Task: estimate the PBEsol result for Co3 Li2 O8 Ta1 (R3̄m) (uniaxially strained by -1% along [0001]) (remark: doubtful).
Answer: calculated energy gap 0.9 eV

Task: estimate the HSE06@PBE result for Sr2ZrPbO6 (C2/m).
Answer: calculated energy gap 3.5 eV

Q: What does r2SCAN give for ordered Zr₀.₅Ti₀.₅Si (Pmm2) (10 GPa)?
A: The calculated energy gap is 0.0 eV.

Task: estimate the SCAN result for Ga1 N7 Sc3 Y3 (R3m) (at the lattice parameters of Y₃Sc₃InN₇).
Answer: calculated energy gap 0.7 eV

Q: What does HSE06 give for As1 Cu3 S4 (Pmn2₁) ((001) biaxial strain, ε = +1%)?
A: The calculated energy gap is 0.6 eV.
Experimentally, unstrained As1 Cu3 S4 (Pmn21) has a band gap of 1.24 eV.

Q: What does SCAN give for ordered Mg₀.₇₅Hg₀.₂₅O (Cmmm)?
A: The calculated energy gap is 1.1 eV.

Q: What does PBEsol give for Bi2 Ga1 O6 Sc1 (R3) (uniaxially strained by -1% along [0001])?
A: The calculated energy gap is 3.0 eV.

Task: estimate the LDA result for ordered Hf₀.₆Zr₀.₄N (I4/mmm) (under +6.75% shear between [100] and [001]).
Answer: calculated energy gap 0.0 eV

Q: What does r2SCAN give for Al4 Ga1 Mn2 Ni1 (Pmmm)?
A: The calculated energy gap is 0.0 eV.

Q: What does PBEsol give for Hg1 Pb1 Pt10 Si2 (Pmmm) ((100) biaxial strain, ε = -0.5%)?
A: The calculated energy gap is 0.0 eV.

Task: estimate the r2SCAN result for N6 Nb5 (P6₃/mcm) ((112̄0) biaxial strain, ε = +1%).
Answer: calculated energy gap 0.0 eV

Task: estimate the PBE result for tetragonal hafnium oxide (12 GPa).
Answer: calculated energy gap 4.6 eV
When HfO2 (phase not stated) is measured, the band gap is 6.0 eV (gate dielectric).

Q: What does PBE give for orthorhombic TiNiSi (Pnma) (+2% biaxial strain in the (001) plane, other dimensions held)?
A: The calculated energy gap is 0.0 eV.

Task: estimate the PBEsol result for TiSnO4 (P63mc).
Answer: calculated energy gap 3.9 eV

Q: What does vdW-DF give for Hg2SSe (P3m1) (+1% uniaxial strain along [0001])?
A: The calculated energy gap is 0.0 eV.

Task: estimate the PBE result for Co1 Ni1 Ru2 Si8 (C2/m) ((001) biaxial strain, ε = +2%).
Answer: calculated energy gap 0.0 eV